Simulation summary

## Pb3Sn3SeS5 [No. 8], -0.75% biaxial strain in the (100) plane
DFT-PBEsol results
remark: without LO-TO splitting
highest Γ-point phonon frequency: 224 cm^-1

## SrMgAgSn2 [No. 119]
SevenNet-l3i5 (machine-learned potential) results
remark: without LO-TO splitting
highest Γ-point phonon frequency: 205 cm^-1

## Sc2CH2 [P-3m1]
hybrid DFT (HSE06) results
remark: without LO-TO splitting
highest Γ-point phonon frequency: 1180 cm^-1

## In5N2PAs2 [No. 160], +2.4% biaxial strain in the (0001) plane, other dimensions held
DFT-PBEsol results
remark: without LO-TO splitting
highest Γ-point phonon frequency: 494 cm^-1

## OsPdBi [No. 216]
PBEsol+SOC results
remark: without LO-TO splitting
highest Γ-point phonon frequency: 178 cm^-1

## ordered Rb0.5K0.5LiSe [No. 99]
DFT (LDA) results
remark: without LO-TO splitting
highest Γ-point phonon frequency: 375 cm^-1

## BeCd3S4 [No. 215], -0.5% biaxial strain in the (001) plane
DFT-PBEsol results
remark: without LO-TO splitting
highest Γ-point phonon frequency: 480 cm^-1

## SrMgPtGe2 [No. 119], +1.5% biaxial strain in the (001) plane
hybrid DFT (HSE06) results
remark: without LO-TO splitting
highest Γ-point phonon frequency: 281 cm^-1

## 2H beta-CuCNS, +3.6% shear strain between [0001] and [1-100]
DFT (r2SCAN) results
remark: without LO-TO splitting
highest Γ-point phonon frequency: 2206 cm^-1
lab value: unstrained CuCNS (3-layer polytype, R3m): highest zone-centre phonon = 2173 cm⁻¹ (powder, Raman)

## α-krypton difluoride, at 8 GPa
HSE06+D3 results
remark: without LO-TO splitting
highest Γ-point phonon frequency: 553 cm^-1

## SnPb5S2Te4 [Cm]
PET-OMAD-S (machine-learned potential) results
remark: without LO-TO splitting
highest Γ-point phonon frequency: 175 cm^-1

## sodium azide [No. 140]
DFT (r2SCAN) results
remark: without LO-TO splitting
highest Γ-point phonon frequency: 2127 cm^-1

## Ba2SrMn2O8 [No. 166], +0.75% biaxial strain in the (0001) plane
DFT (r2SCAN) results
remark: without LO-TO splitting
highest Γ-point phonon frequency: 875 cm^-1

## MgHg2Se3 [Cmc21]
DFT-PBEsol results
remark: without LO-TO splitting
highest Γ-point phonon frequency: 275 cm^-1

## Cu2CdTiS4 [I-42m]
DFT-PBEsol results
remark: without LO-TO splitting
highest Γ-point phonon frequency: 413 cm^-1

## ordered Sr0.5Ca0.5Ir2Ge2 [No. 65]
DFT (r2SCAN) results
remark: without LO-TO splitting
highest Γ-point phonon frequency: 261 cm^-1

## Ge2SnS2Te [P3m1]
DFT-PBEsol results
remark: doubtful: it relaxed to a cell whose proportions differ from the given one's by over 8%; without LO-TO splitting
highest Γ-point phonon frequency: 241 cm^-1

## Ti4O [No. 221]
DFT (r2SCAN) results
remark: without LO-TO splitting
highest Γ-point phonon frequency: 561 cm^-1

## Ge6S2Se3Te [No. 10]
MACE-MPA-0 (machine-learned potential) results
remark: without LO-TO splitting
highest Γ-point phonon frequency: 211 cm^-1

## ordered Sr0.5Ca0.5PdGa [No. 164]
DFT (r2SCAN) results
remark: without LO-TO splitting
highest Γ-point phonon frequency: 200 cm^-1

## Ga4AlBN6 [No. 146]
PET-OMAD-S (machine-learned potential) results
remark: without LO-TO splitting
highest Γ-point phonon frequency: 783 cm^-1

## NiAs-type scandium monotelluride
DFT-PBEsol results
remark: without LO-TO splitting
highest Γ-point phonon frequency: 228 cm^-1

## CsRbHOCl [P1], +1.5% biaxial strain in the (001) plane
DFT-PBEsol results
remark: without LO-TO splitting
highest Γ-point phonon frequency: 3653 cm^-1

## ordered Ga0.75Al0.25N [No. 160], -0.8% uniaxial strain along [11-20]
DFT (r2SCAN) results
remark: without LO-TO splitting
highest Γ-point phonon frequency: 788 cm^-1

## Ca3SeC3 [No. 187], -1.5% uniaxial strain along [0001]
DFT (r2SCAN) results
remark: without LO-TO splitting
highest Γ-point phonon frequency: 1742 cm^-1

## TiNbZn2 [No. 123], +2% uniaxial strain along [100], other dimensions held
DFT (r2SCAN) results
remark: without LO-TO splitting
highest Γ-point phonon frequency: 285 cm^-1

## NaLuSb2O6 [R3]
SevenNet-l3i5 (machine-learned potential) results
remark: without LO-TO splitting
highest Γ-point phonon frequency: 638 cm^-1

## BaRuFeO6 [P312]
DFT-PBEsol results
remark: doubtful; without LO-TO splitting
highest Γ-point phonon frequency: 658 cm^-1

## PdNb2S6 [No. 12]
r2SCAN+rVV10 results
remark: without LO-TO splitting
highest Γ-point phonon frequency: 394 cm^-1

## Mg5ZnTe6 [No. 162], +1% uniaxial strain along [0001]
SG4 results
remark: without LO-TO splitting
highest Γ-point phonon frequency: 288 cm^-1

## Ga5Sb3Te3 [No. 25]
PET-MAD-S 1.6 (machine-learned potential) results
remark: without LO-TO splitting
highest Γ-point phonon frequency: 227 cm^-1

## Pd4Ni [No. 139], +1% uniaxial strain along [110]
DFT-PBEsol results
remark: without LO-TO splitting
highest Γ-point phonon frequency: 246 cm^-1